Relaxed structures from a DFT study of Ag on Ge's site in GeO2 (P42/mnm)

They can include metastable forms and reference structures, such as a clean host or a free molecule. Learned potentials proposed many of the starting structures, and made any amorphous part.

A periodic cell (1 Ag, 31 Ge and 64 O atoms, charge -3), relaxed in HSE06 with forces of up to 0.13 eV/Å left:
96
Lattice="0 8.8233 -5.7402 8.8233 0 -5.7402 -8.8233 0 -5.7402" pbc="T T T"
O 0.957 7.865 -15.482
O -1.381 7.447 -14.337
O 0.838 3.56 -12.924
O -0.858 5.269 -12.908
Ge -2.205 6.62 -12.919
Ge 2.21 6.614 -12.914
O -3.558 7.966 -12.907
O 0.857 7.966 -12.874
O 5.263 7.985 -12.924
O -1.354 3.054 -11.482
Ge -0.008 4.39 -11.482
O 1.36 5.746 -11.482
O -3.062 5.762 -11.482
O 7.312 7.317 -11.482
O -5.773 7.472 -11.482
O -1.362 7.464 -11.482
O 3.077 7.464 -11.482
Ge -4.436 8.817 -11.482
Ge 2.233 2.236 -10.05
O -3.558 3.558 -10.054
O -5.266 5.267 -10.055
O -0.858 5.269 -10.056
Ge 6.588 6.59 -10.05
O -3.558 7.967 -10.056
O 0.857 7.966 -10.089
Ge -2.186 2.187 -10.017
O 0.838 3.56 -10.039
O 5.265 3.558 -10.035
O 3.557 5.268 -10.035
Ge -6.637 6.637 -10.016
Ge -2.205 6.62 -10.045
Ge 2.21 6.614 -10.05
O 5.263 7.985 -10.039
O -0.954 0.96 -9.75
O 5.678 1.403 -8.65
O 7.42 3.147 -8.65
O 1.403 5.678 -8.651
O 3.145 7.421 -8.65
Ge -0.001 0.002 -8.611
O -3.144 1.402 -8.573
O 1.379 1.38 -8.597
O -5.751 3.075 -8.62
O -1.404 3.147 -8.573
O 3.072 3.075 -8.604
Ge -4.412 4.412 -8.611
Ge -0.001 4.413 -8.612
Ge 4.411 4.413 -8.612
O -7.42 5.677 -8.573
O -3.074 5.751 -8.62
O 5.75 5.75 -8.604
O -5.678 7.421 -8.573
O -1.381 7.447 -8.626
O 0.956 7.865 -7.48
O -5.265 0.841 -7.184
O 3.556 0.859 -7.168
Ge -6.59 2.236 -7.173
Ge -2.211 2.212 -7.174
Ge 2.204 2.205 -7.178
Ge 6.637 2.187 -7.206
O -3.559 3.558 -7.189
O 0.857 3.557 -7.168
O 5.265 3.558 -7.169
O -5.266 5.267 -7.188
O -0.84 5.267 -7.184
O 3.558 5.267 -7.169
Ge -2.236 6.59 -7.173
Ge 2.186 6.637 -7.207
O -0.858 0.86 -7.135
Ge -0.001 0.001 -5.742
Ge 4.434 0.009 -5.742
O -3.079 1.361 -5.742
O 1.36 1.362 -5.742
O 5.771 1.354 -5.741
O -7.316 1.51 -5.742
O -5.692 3.135 -5.742
O -1.362 3.08 -5.742
O 3.061 3.064 -5.742
Ge -4.412 4.413 -5.742
Ge 0.007 4.436 -5.742
Ge 4.412 4.412 -5.742
O -3.133 5.691 -5.742
O 1.353 5.773 -5.741
Ag 0.007 8.816 -5.742
O -5.265 0.841 -4.299
O -0.858 0.86 -4.349
O 3.556 0.859 -4.316
Ge -2.211 2.212 -4.31
Ge 2.204 2.205 -4.305
O 0.856 3.557 -4.316
O -0.84 5.266 -4.3
Ge -4.412 0.001 -2.871
Ge -0.001 0.002 -2.873
Ge 4.411 0.001 -2.871
O 1.379 1.38 -2.886
Ge -0.001 4.413 -2.872
O -0.956 0.959 -1.734

The host's own cell (GeO2), relaxed in DD-RSH-CAM with the lattice held:
{"group": "P4_2/mnm", "cell": {"a": 4.412, "c": 2.87}, "sites": [["Ge", "2a", 0, 0, 0], ["O", "4f", 0.1928, 0.8072, 0.5]]}

A periodic cell (1 Ag, 31 Ge and 64 O atoms, charge +1), relaxed in DD-RSH-CAM with forces of up to 0.25 eV/Å left:
96
Lattice="0 8.8233 -5.7402 8.8233 0 -5.7402 -8.8233 0 -5.7402" pbc="T T T"
O 0.871 7.96 -15.711
Ge -4.404 8.822 -14.351
O -1.35 7.464 -14.339
Ge 0.008 8.822 -14.294
O 0.864 3.556 -12.919
O -0.842 5.255 -12.912
Ge -2.198 6.616 -12.907
Ge 2.218 6.612 -12.911
O -3.558 7.972 -12.913
O 0.862 7.968 -12.9
O 5.275 7.966 -12.919
O -1.342 3.042 -11.48
Ge -4.403 4.41 -11.48
Ge 0.015 4.409 -11.48
O -3.051 5.763 -11.48
O 1.368 5.761 -11.48
O -5.771 7.471 -11.48
O -1.348 7.466 -11.48
O 3.07 7.463 -11.48
Ge 0.008 8.822 -11.48
Ge 4.421 8.816 -11.48
Ge -2.198 6.616 -10.053
O 0.861 7.969 -10.059
O -0.854 0.861 -9.971
Ge -2.232 2.239 -10.046
Ge 2.23 2.221 -10.013
O -3.558 3.565 -10.046
O 0.863 3.556 -10.041
O 5.267 3.563 -10.049
O -5.248 5.256 -10.047
O -0.842 5.256 -10.048
O 3.573 5.258 -10.049
Ge -6.575 6.582 -10.046
Ge 2.218 6.612 -10.05
Ge 6.61 6.6 -10.013
O -3.559 7.972 -10.048
O 5.275 7.967 -10.041
Ge 0.008 8.822 -8.665
O -3.048 1.36 -8.61
O 1.367 1.357 -8.598
O -5.751 3.063 -8.622
O -1.353 3.056 -8.61
O 3.073 3.063 -8.598
Ge -8.815 4.411 -8.61
Ge -4.403 4.41 -8.604
Ge 0.008 4.411 -8.61
Ge 4.42 4.41 -8.616
O -7.455 5.766 -8.61
O -3.056 5.758 -8.621
O 1.37 5.765 -8.611
O 5.767 5.758 -8.598
O -5.758 7.461 -8.61
O -1.35 7.465 -8.622
O 3.065 7.461 -8.61
Ge -4.403 8.822 -8.609
O 0.872 7.959 -7.251
O 3.575 0.85 -7.172
O -5.258 0.854 -7.18
O -0.846 0.853 -7.16
Ge -6.593 2.22 -7.207
Ge -2.202 2.209 -7.171
Ge 2.214 2.205 -7.166
Ge 6.59 2.24 -7.174
O -3.556 3.563 -7.172
O 0.859 3.565 -7.173
O 5.265 3.566 -7.174
O -5.251 5.258 -7.172
O -0.847 5.265 -7.179
O 3.576 5.255 -7.173
Ge -2.213 6.601 -7.207
Ge 2.249 6.581 -7.175
Ge -4.405 0.005 -5.74
O 5.788 1.349 -5.74
O -7.44 1.374 -5.739
O -3.053 1.358 -5.74
O 1.364 1.355 -5.74
O -5.771 3.042 -5.74
O -1.351 3.061 -5.74
O 3.068 3.059 -5.74
Ge -4.404 4.411 -5.74
Ge 0.003 4.412 -5.74
O -3.035 5.778 -5.74
O 1.359 5.778 -5.74
O -1.366 7.447 -5.739
Ag 0.01 8.821 -5.744
O 3.575 0.849 -4.308
O -5.258 0.854 -4.301
O -0.845 0.852 -4.32
Ge -2.201 2.209 -4.31
Ge 2.214 2.205 -4.314
O 0.859 3.566 -4.308
O -0.847 5.265 -4.301
O -3.049 1.36 -2.87
O 1.366 1.357 -2.883
O -1.353 3.056 -2.87
O -0.856 0.863 -1.51

A periodic cell (1 Ag, 31 Ge and 64 O atoms, net moment 1 μB), relaxed in DD-RSH-CAM with forces of up to 0.18 eV/Å left:
96
Lattice="0 8.8233 -5.7402 8.8233 0 -5.7402 -8.8233 0 -5.7402" pbc="T T T"
O 0.868 7.962 -15.715
Ge -4.403 8.822 -14.35
O -1.358 7.456 -14.346
O 0.868 3.572 -12.923
O -0.846 5.258 -12.912
Ge -2.197 6.617 -12.91
Ge 2.216 6.614 -12.92
O -3.556 7.969 -12.911
O 0.856 7.974 -12.908
O 5.257 7.962 -12.923
O -1.338 3.041 -11.479
Ge -4.403 4.41 -11.481
Ge 0.015 4.409 -11.481
O -3.05 5.763 -11.48
O 1.368 5.766 -11.483
O -5.774 7.477 -11.482
O -1.347 7.468 -11.48
O 3.063 7.463 -11.484
Ag -8.816 8.822 -11.48
Ge 0.008 8.822 -11.48
Ge 4.421 8.816 -11.481
O -5.253 5.26 -10.05
Ge -2.197 6.617 -10.05
O 0.863 7.967 -10.063
Ge -2.211 2.218 -10.034
Ge 2.243 2.235 -10.04
O -3.555 3.561 -10.05
O 0.864 3.569 -10.039
O 5.274 3.556 -10.034
O -0.844 5.259 -10.05
O 3.57 5.261 -10.039
Ge -6.593 6.601 -10.046
Ge 2.221 6.609 -10.047
Ge 6.595 6.587 -10.039
O -3.557 7.967 -10.048
O 5.261 7.966 -10.039
O -0.873 0.882 -9.943
Ge -0.002 0.009 -8.574
O -3.061 1.362 -8.603
O 1.375 1.365 -8.606
O -5.75 3.063 -8.619
O -1.356 3.069 -8.603
O 3.072 3.065 -8.601
Ge -8.815 4.411 -8.61
Ge -4.404 4.411 -8.608
Ge 0.008 4.41 -8.61
Ge 4.421 4.41 -8.612
O -7.461 5.767 -8.614
O -3.056 5.756 -8.62
O 1.373 5.752 -8.617
O 5.766 5.758 -8.6
O -5.76 7.468 -8.614
O -1.358 7.456 -8.615
O 3.078 7.459 -8.618
Ge -4.403 8.822 -8.61
Ge 0.018 8.812 -8.646
O 0.89 7.939 -7.277
O -5.244 0.855 -7.181
O -0.846 0.854 -7.158
O 3.574 0.853 -7.172
Ge -6.579 2.233 -7.181
Ge -2.205 2.211 -7.173
Ge 2.213 2.204 -7.171
Ge 6.61 2.22 -7.175
O -3.553 3.559 -7.181
O 0.861 3.562 -7.171
O 5.269 3.56 -7.17
O -5.257 5.265 -7.186
O -0.847 5.252 -7.181
O 3.571 5.26 -7.171
Ge -2.226 6.586 -7.181
Ge 2.228 6.603 -7.187
Ge -4.405 0.005 -5.739
O 5.79 1.345 -5.739
O -7.366 1.447 -5.74
O -3.047 1.358 -5.736
O 1.364 1.354 -5.74
O -5.719 3.095 -5.74
O -1.351 3.054 -5.736
O 3.066 3.058 -5.74
Ge -4.403 4.411 -5.74
Ge 0.002 4.412 -5.74
O -3.087 5.726 -5.74
O 1.355 5.78 -5.742
O -1.441 7.373 -5.74
O -0.839 0.847 -4.313
O -5.241 0.859 -4.298
O 3.573 0.852 -4.309
Ge -2.199 2.206 -4.299
Ge 2.214 2.203 -4.309
O 0.863 3.564 -4.308
O -0.851 5.249 -4.298
O -3.047 1.352 -2.866
O 1.375 1.365 -2.874
O -1.345 3.055 -2.866
O -0.851 0.859 -1.506

A periodic cell (1 Ag, 31 Ge and 64 O atoms, charge -1, net moment 2 μB), relaxed in DD-RSH-CAM with forces of up to 0.24 eV/Å left:
96
Lattice="0 8.8233 -5.7402 8.8233 0 -5.7402 -8.8233 0 -5.7402" pbc="T T T"
O 0.909 7.918 -15.615
Ge -4.403 8.822 -14.35
O -1.366 7.449 -14.338
Ge 0.009 8.822 -14.322
O 0.857 3.562 -12.921
O -0.845 5.258 -12.91
Ge -2.199 6.615 -12.912
Ge 2.219 6.611 -12.913
O -3.557 7.968 -12.91
O 0.86 7.969 -12.89
O 5.267 7.972 -12.921
O -1.342 3.041 -11.481
Ge -4.403 4.41 -11.481
Ge 0.008 4.399 -11.48
O -3.051 5.761 -11.48
O 1.37 5.757 -11.48
O -5.774 7.474 -11.48
O -1.351 7.464 -11.48
O 3.072 7.462 -11.48
Ag -8.815 8.822 -11.481
Ge -4.414 8.822 -11.48
Ge 0.008 8.822 -11.48
O -5.255 5.263 -10.05
O -0.845 5.258 -10.051
O -3.558 7.967 -10.051
O 0.861 7.969 -10.07
Ge -2.192 2.199 -10.027
Ge 2.234 2.225 -10.047
O -3.552 3.557 -10.05
O 0.856 3.561 -10.039
O 5.269 3.56 -10.041
O 3.571 5.261 -10.041
Ge -6.615 6.622 -10.026
Ge -2.199 6.616 -10.049
Ge 2.219 6.611 -10.047
Ge 6.606 6.596 -10.046
O 5.268 7.973 -10.039
O -0.893 0.903 -9.875
O -3.082 1.374 -8.591
O 1.383 1.371 -8.598
O 5.74 1.373 -8.629
O -5.75 3.065 -8.615
O -1.369 3.091 -8.59
O 3.073 3.065 -8.606
O 7.456 3.092 -8.63
Ge -8.815 4.41 -8.61
Ge -4.403 4.411 -8.61
Ge 0.008 4.41 -8.61
Ge 4.42 4.41 -8.61
O -7.439 5.73 -8.591
O 1.385 5.729 -8.63
O -3.056 5.756 -8.615
O 5.767 5.757 -8.605
O -5.724 7.447 -8.59
O -1.366 7.45 -8.623
O 3.099 7.447 -8.63
Ge -4.403 8.822 -8.611
Ge 0.008 8.822 -8.639
O 0.909 7.918 -7.346
O -5.251 0.848 -7.181
O -0.843 0.852 -7.151
O 3.574 0.853 -7.17
Ge -6.589 2.225 -7.174
Ge -2.203 2.209 -7.172
Ge 2.215 2.206 -7.172
Ge 6.632 2.199 -7.195
O -3.554 3.56 -7.18
O 0.862 3.563 -7.17
O 5.272 3.557 -7.17
O -5.252 5.261 -7.18
O -0.84 5.259 -7.181
O 3.568 5.263 -7.171
Ge -2.218 6.596 -7.175
Ge 2.208 6.622 -7.194
Ge 4.431 -0.001 -5.74
O 5.791 1.347 -5.741
O -7.37 1.441 -5.74
O -3.055 1.359 -5.739
O 1.368 1.358 -5.74
O -5.72 3.096 -5.74
O -1.354 3.063 -5.74
O 3.067 3.059 -5.74
Ge -4.403 4.411 -5.74
Ge 0.009 4.421 -5.74
O -3.087 5.725 -5.74
O 1.358 5.779 -5.74
O -1.437 7.379 -5.74
O -5.251 0.848 -4.3
O -0.844 0.852 -4.33
O 3.574 0.854 -4.311
Ge -2.203 2.209 -4.306
Ge 2.215 2.205 -4.308
O 0.862 3.563 -4.311
O -0.84 5.259 -4.3
O 1.382 1.371 -2.882
O -0.893 0.902 -1.605

A periodic cell (1 Ag, 31 Ge and 64 O atoms, charge -2, net moment 1 μB), relaxed in DD-RSH-CAM with forces of up to 0.11 eV/Å left:
96
Lattice="0 8.8233 -5.7402 8.8233 0 -5.7402 -8.8233 0 -5.7402" pbc="T T T"
O 0.96 7.87 -15.494
O -1.38 7.449 -14.337
Ge 0.019 8.81 -14.33
O 0.841 3.562 -12.923
O -0.853 5.264 -12.911
Ge -2.205 6.62 -12.919
Ge 2.218 6.611 -12.907
O -3.566 7.97 -12.913
O 0.861 7.968 -12.867
O 5.267 7.988 -12.923
O -1.344 3.042 -11.489
Ge -0.005 4.397 -11.484
O -3.058 5.767 -11.484
O 1.363 5.756 -11.477
O -5.783 7.481 -11.479
O -1.363 7.463 -11.484
O 3.072 7.466 -11.477
Ge -4.428 8.821 -11.484
O -3.553 3.559 -10.056
O -5.26 5.265 -10.053
O -0.856 5.26 -10.055
O -3.562 7.973 -10.057
O 0.85 7.979 -10.074
Ge -2.176 2.182 -10.035
Ge 2.233 2.232 -10.049
O 0.85 3.571 -10.042
O 5.257 3.571 -10.047
O 3.558 5.271 -10.038
Ge -6.627 6.632 -10.005
Ge -2.206 6.62 -10.049
Ge 2.209 6.62 -10.049
Ge 6.596 6.596 -10.049
O 5.258 7.979 -10.042
O -0.896 0.902 -9.853
O 5.689 1.407 -8.66
O 7.422 3.14 -8.66
O -3.091 1.378 -8.594
O 1.38 1.385 -8.597
O -5.752 3.074 -8.62
O -1.372 3.097 -8.594
O 3.071 3.074 -8.608
Ge -4.405 4.411 -8.614
Ge 0.002 4.416 -8.614
Ge 4.408 4.42 -8.613
O -7.419 5.691 -8.568
O 1.376 5.734 -8.634
O -3.068 5.757 -8.619
O 5.755 5.758 -8.608
O -5.686 7.425 -8.568
O -1.377 7.446 -8.631
O 3.094 7.453 -8.634
O 0.899 7.93 -7.375
O -5.255 0.852 -7.186
O -0.847 0.852 -7.154
O 3.565 0.859 -7.171
Ge -6.593 2.236 -7.178
Ge -2.206 2.211 -7.18
Ge 2.209 2.211 -7.179
Ge 6.63 2.199 -7.222
O -3.555 3.56 -7.19
O 0.859 3.572 -7.172
O 5.263 3.566 -7.175
O -5.254 5.26 -7.181
O -0.847 5.26 -7.186
O 3.557 5.272 -7.172
Ge -2.23 6.599 -7.178
Ge 2.179 6.65 -7.192
O -3.069 1.365 -5.751
O -1.36 3.075 -5.751
Ge 0.002 0.004 -5.744
Ge 4.431 0.01 -5.744
O 5.787 1.349 -5.749
O 1.366 1.368 -5.744
O -7.345 1.48 -5.744
O -5.711 3.115 -5.744
O 3.062 3.064 -5.744
Ge -4.41 4.415 -5.744
Ge 0.008 4.434 -5.744
Ge 4.413 4.416 -5.744
O -3.11 5.716 -5.744
O 1.347 5.789 -5.738
O -1.475 7.351 -5.744
O -0.857 0.863 -4.36
O -5.264 0.843 -4.305
O 3.569 0.862 -4.315
Ge -2.215 2.22 -4.321
Ge 2.209 2.211 -4.309
O 0.856 3.567 -4.317
O -0.838 5.27 -4.305
Ge -4.41 0.004 -2.874
Ge -0.016 0.021 -2.898
Ge 4.413 0.004 -2.874
O 1.383 1.382 -2.891
Ge 0.001 4.416 -2.874
O -0.955 0.962 -1.734
Ag 0.001 0.004 -0.004

A periodic cell (1 Ag, 31 Ge and 64 O atoms, charge -3), relaxed in DD-RSH-CAM with forces of up to 0.17 eV/Å left:
96
Lattice="0 8.8233 -5.7402 8.8233 0 -5.7402 -8.8233 0 -5.7402" pbc="T T T"
O 0.953 7.869 -15.478
O -1.388 7.439 -14.334
O 0.839 3.567 -12.926
O -0.857 5.262 -12.906
Ge -2.207 6.619 -12.916
Ge 2.21 6.614 -12.914
O -3.564 7.967 -12.906
O 0.852 7.972 -12.873
O 5.257 7.984 -12.926
O -1.353 3.046 -11.482
Ge -0.007 4.387 -11.482
O -3.061 5.763 -11.482
O 1.363 5.751 -11.482
O 7.305 7.31 -11.482
O -5.78 7.473 -11.482
O -1.367 7.459 -11.482
O 3.072 7.461 -11.482
Ge -4.438 8.818 -11.482
Ge 2.234 2.237 -10.053
O -3.561 3.561 -10.054
O -5.264 5.265 -10.054
O -0.858 5.262 -10.057
Ge 6.587 6.589 -10.053
O -3.564 7.967 -10.057
O 0.852 7.972 -10.09
Ge -2.182 2.183 -10.016
O 0.839 3.567 -10.037
O 5.263 3.56 -10.032
O 3.559 5.265 -10.032
Ge -6.641 6.641 -10.015
Ge -2.207 6.619 -10.047
Ge 2.21 6.614 -10.05
O 5.256 7.984 -10.037
O -0.952 0.955 -9.744
O 7.422 3.139 -8.65
O 1.402 5.686 -8.65
O 3.137 7.423 -8.65
Ge -0.001 0.002 -8.609
O -3.137 1.402 -8.573
O 1.386 1.387 -8.593
O 5.686 1.402 -8.65
O -5.753 3.072 -8.616
O -1.402 3.139 -8.573
O 3.07 3.072 -8.608
Ge -4.412 4.413 -8.612
Ge -0.001 4.413 -8.612
Ge 4.411 4.413 -8.611
O -7.422 5.686 -8.573
O -3.071 5.753 -8.616
O 5.752 5.753 -8.608
O -5.686 7.423 -8.573
O -1.388 7.439 -8.63
O 0.953 7.869 -7.485
O -5.258 0.841 -7.186
O 3.562 0.858 -7.166
Ge -6.589 2.237 -7.17
Ge -2.212 2.212 -7.174
Ge 2.205 2.207 -7.176
Ge 6.641 2.183 -7.208
O -3.56 3.56 -7.191
O 0.856 3.564 -7.166
O 5.263 3.561 -7.169
O -5.264 5.265 -7.191
O -0.84 5.26 -7.186
O 3.56 5.264 -7.169
Ge -2.236 6.589 -7.17
Ge 2.182 6.641 -7.208
O -0.853 0.854 -7.133
Ge 0 0.001 -5.742
Ge 4.437 0.007 -5.742
O -3.074 1.365 -5.742
O 1.365 1.367 -5.742
O 5.779 1.353 -5.742
O -7.309 1.518 -5.742
O -5.687 3.139 -5.742
O -1.364 3.075 -5.742
O 3.06 3.062 -5.742
Ge -4.412 4.413 -5.742
Ge 0.005 4.439 -5.742
Ge 4.411 4.412 -5.742
O -3.138 5.686 -5.742
O 1.351 5.78 -5.742
Ag 0.006 8.817 -5.742
O -0.853 0.854 -4.35
O -5.259 0.841 -4.297
O 3.562 0.858 -4.317
Ge -2.212 2.212 -4.309
Ge 2.205 2.207 -4.307
O 0.856 3.564 -4.317
O -0.84 5.26 -4.297
Ge -4.413 0.001 -2.872
Ge -0.001 0.002 -2.874
Ge 4.411 0.001 -2.872
O 1.386 1.388 -2.89
Ge -0.001 4.413 -2.872
O -0.953 0.954 -1.74
